hybrid DFT (HSE06) run on CaPt2In (10-10) surface (P63/mmc), d_slab = 7.9 Å finished: theoretical band gap = 0.00 eV
DFT (LDA) run on Mo2Ni (I4/mcm) finished: theoretical band gap = 0.00 eV
hybrid DFT (HSE06) run on ordered LaSe0.8S0.2 (110) surface (I4/mmm), d_slab = 9.0 Å finished: theoretical band gap = 0.00 eV
OFR2 run on HfNi2Te3 (C2/m) finished: theoretical band gap = 0.00 eV
DFT-PBEsol run on CaIrP (110) surface (I41md), d_slab = 11.7 Å finished: theoretical band gap = 0.00 eV
DFT (r2SCAN) run on Sc7Co2Se2 (010) surface (Imm2), d_slab = 20.7 Å finished: theoretical band gap = 0.00 eV
DFT (LDA) run on Rb2HgGeSe4 (100) surface (I-4), d_slab = 11.6 Å finished: theoretical band gap = 1.28 eV
DFT-PBEsol run on VB3 (R-3m), (11-20) surface, 7.3 Å film finished: theoretical band gap = 0.00 eV
HISS+SOC run on AgCuO2 (001) surface (P21/c), d_slab = 9.6 Å finished: theoretical band gap = 0.00 eV
PBEsol+DMFT run on MnO (P42/mmc) finished: theoretical band gap = 0.72 eV; vs experiment: MnO (Fm-3m): band gap 3.6 eV
HSE06+D3 run on MgPb2I6 (C2/m), 2D form, N = 2 layers finished: theoretical band gap = 3.27 eV
r2SCAN-L run on MnFeCoSi (F-43m) finished: theoretical band gap = 0.00 eV
DFT-PBEsol run on SrPb2Te3 (C2/m) finished: theoretical band gap = 1.14 eV
DFT (LDA) run on GeSi5 (010) surface (P21/m), hydrogen-terminated film, 3.9 Å thick finished: theoretical band gap = 2.05 eV
rVV10 run on NiTa2S6 (C2/m), 2D form, N = 2 layers finished: theoretical band gap = 0.00 eV
DFT (r2SCAN) run on AgBiSF2 (Cmcm) finished: theoretical band gap = 2.47 eV
DFT (r2SCAN) run on Fe4Pt4Ni (I4/mmm) finished: theoretical band gap = 0.00 eV
hybrid DFT (HSE06) run on SnPtGe (110) surface (F-43m), d_slab = 6.6 Å finished: theoretical band gap = 0.00 eV
hybrid DFT (HSE06) run on GaB3P4 (Amm2) finished: theoretical band gap = 0.71 eV
PBEsol+D3 run on ordered CaSe0.8Te0.2 (I4/m) finished: theoretical band gap = 2.05 eV
DFT-PBEsol run on YbB6 (Pm-3m), (110) surface, 14.5 Å film (remark: 4f levels left out) finished: theoretical band gap = 0.00 eV; vs experiment: bulk YbB6 (cubic hexaboride (CsCl-type arrangement), Pm-3m): band gap 0.32 eV (single crystal, 30 K, ARPES with K-dosing and non-parabolic dispersion fits)
hybrid DFT (HSE06) run on Mg3RuPd2Sn3 (10-10) surface (P-62m), d_slab = 13.1 Å finished: theoretical band gap = 0.00 eV
hybrid DFT (HSE06) run on PdSe (101) surface (P42/mmc), d_slab = 6.3 Å finished: theoretical band gap = 0.97 eV; vs experiment: PdSe (B34, P42/m): band gap 0.2 eV (polycrystal, thermal gap, n-type)
DFT (r2SCAN) run on Hg2Mg7ZnSe2Te8 (Cm) finished: theoretical band gap = 1.11 eV
hybrid DFT (HSE06) run on Hf4ZnAlN2 (11-20) surface (P-6m2), d_slab = 4.8 Å finished: theoretical band gap = 0.00 eV
hybrid DFT (HSE06) run on W2VReTe8 (Imm2) finished: theoretical band gap = 0.89 eV
DFT (r2SCAN) run on VCo3, (0001)-oriented film, approximately 14 Å thick, with Ru on the outermost Co sites finished: theoretical band gap = 0.00 eV
DFT (r2SCAN) run on Sr2Sc2O5 (010) surface (C2/m), d_slab = 4.1 Å finished: theoretical band gap = 3.29 eV
HISS+SOC run on Ba4GeBr4 (C2/m) finished: theoretical band gap = 0.98 eV
PBEsol+D3(BJ) run on GaAl2As3 (Cm) finished: theoretical band gap = 1.44 eV
DFT (LDA) run on B3PAsSb (010) surface (Cm), d_slab = 3.4 Å finished: theoretical band gap = 1.07 eV
HSE12s+SOC run on Ta4NbMo2 (Cmmm) finished: theoretical band gap = 0.00 eV